Simulation summary

* Gd2Ge2O7 (C2/m, no. 12): r²SCAN and HSE06 total (electronic + ionic) dielectric constant 14
* Ba5Al5Pb (P-6m2, no. 187): DFT (r2SCAN) ħω_p,a 2.4 eV, c-axis plasma frequency 2.0 eV
* BaCaGa4O8 (Imm2), at 300 K: DFT (r2SCAN) intragrain lattice thermal conductivity along a for a grain size of 100 nm 2.0 W/(m K), intragranular κ_lat along the b axis (grain size 100 nm) 2.1 W/(m K), c-axis κ_ph within one 100 nm crystallite 2.1 W/(m K)
* K2YF5 (Pnma, no. 62), electrons in the conduction band: r²SCAN+SOC Seebeck coefficient S at T = 600 K and doping concentration 1e+18 cm⁻³ -507 μV K⁻¹, Seebeck coefficient S at T = 600 K and doping concentration 1e+19 cm⁻³ -311 μV K⁻¹, Seebeck coefficient S at T = 600 K and doping concentration 1e+20 cm⁻³ -135 μV K⁻¹
* Ag2Ga2Te3Se (C2, no. 5), electrons in the conduction band: HSE06+SOC maximum S²σ/τ at 600 K for abs(S) ≥ 100 μV/K 3.4 ×10¹⁰ W/(m K² s), maximum S²σ/τ at 900 K for abs(S) ≥ 100 μV/K 6.8 ×10¹⁰ W/(m K² s)
* SrBi2Al2O7 (R32, no. 155): DFT (r2SCAN) total (electronic + ionic) dielectric constant 12
* rhombohedral perovskite LaCuO3: DFT (r2SCAN) average linear thermal expansivity at T = 300 K 9.9 ppm/°C, mean linear CTE at 300 K (full QHA) 10.5 ppm/°C, mean Gruneisen coefficient γ(300 K) 1.71, thermal pressure coefficient at 300 K 5.0 MPa/K, ZPE-induced relative change in equilibrium volume 0.76 % of volume, 300 K volume 11.63 A^3/atom; vs observed: volume 11.54 Å³/atom (diffraction)
* hexagonal Li2O2, electrons in the conduction band: HSE06+SOC Seebeck coefficient S at T = 300 K and doping concentration 1e+18 cm⁻³ -531 μV K⁻¹, Seebeck coefficient S at T = 300 K and doping concentration 1e+19 cm⁻³ -334 μV K⁻¹, Seebeck coefficient S at T = 300 K and doping concentration 1e+20 cm⁻³ -153 μV K⁻¹, Seebeck coefficient S at T = 300 K and doping concentration 1e+21 cm⁻³ -43 μV K⁻¹
* K2PdF4 (C2/m): DFT (r2SCAN) total (electronic + ionic) dielectric constant 5
* Nd3CuGeS7 (P6_3, no. 173), for T = 600 K: DFT (r2SCAN) intragrain lattice thermal conductivity along a for a grain size of 100 nm 0.91 W/(m K), intragranular κ_lat along the b axis (grain size 100 nm) 0.91 W/(m K), c-axis κ_ph within one 100 nm crystallite 1.2 W/(m K)
* BiInS3 (P2_1/m, no. 11), for T = 300 K: r²SCAN+rVV10 lattice thermal conductivity along the a axis 1.3 W/(m K), lattice contribution to the b-axis thermal conductivity 2.4 W/(m K), phonon thermal conductivity parallel to c 1.6 W/(m K)
* SrBi2O6 (P6_3/mcm, no. 193), for T = 600 K: DFT (r2SCAN) phonon frequency below which 50% of the heat is carried for a grain size of 100 nm 60 cm^-1, phonon frequency below which 90% of the heat is carried for a grain size of 100 nm 235 cm^-1